Computed values

GGA-PBEsol predicts that zinc-blende InP in F-43m (+2.4% uniaxial strain along [110]) has a volume of 25.6 Å³/atom. In experiments on unstrained InP (F-43m), the volume is 25.27 Å³/atom (diffraction). GGA-PBE gives rock-salt lead telluride (under biaxial strain of +0.5% in the (001) plane) a volume of 35.7 Å³/atom. When unstrained PbTe (Fm-3m) is measured, the volume is 33.36 Å³/atom (120 K, diffraction). GGA-PBEsol gives antifluorite sodium oxide a volume of 14.2 Å³/atom. When it is measured, the volume is 14.25 Å³/atom (diffraction). r2SCAN meta-GGA gives BN (boron nitride) in F-43m (under biaxial strain of -1.5% in the (001) plane) a volume of 5.7 Å³/atom. As measured, unstrained BN (F-43m) has a volume of 5.91 Å³/atom (diffraction). GGA-PBEsol gives PtCuAl in P3m1 a volume of 13.8 Å³/atom. r2SCAN meta-GGA predicts that hcp Mg in P63/mmc has a volume of 22.6 Å³/atom. Experiment gives it a volume of 23.79 Å³/atom (diffraction). GGA-PBE predicts that ScTiN2 in P4/mmm ((1,1) superlattice) has a volume of 10.5 Å³/atom. SCAN predicts that CsAu3Te2 in P-3m1 has a volume of 35.0 Å³/atom. GFN1-xTB (tight binding) predicts that Cu (copper) in Fm-3m has a volume of 14.0 Å³/atom. In the lab, it shows a volume of 11.50 Å³/atom (diffraction). GGA-PBEsol predicts that NaCl-type hafnium carbide (+3% uniaxial deformation along [001]) has a volume of 12.5 Å³/atom. GGA-PBE predicts that antifluorite potassium telluride has a volume of 46.4 Å³/atom. In the lab, K2Te (Fm-3m) shows a volume of 46.50 Å³/atom (diffraction). GGA-PBE gives face-centered cubic iridium (at a pressure of 2.5 GPa) a volume of 14.4 Å³/atom. Experiment gives Ir (Fm-3m) at ambient pressure a volume of 14.15 Å³/atom (diffraction).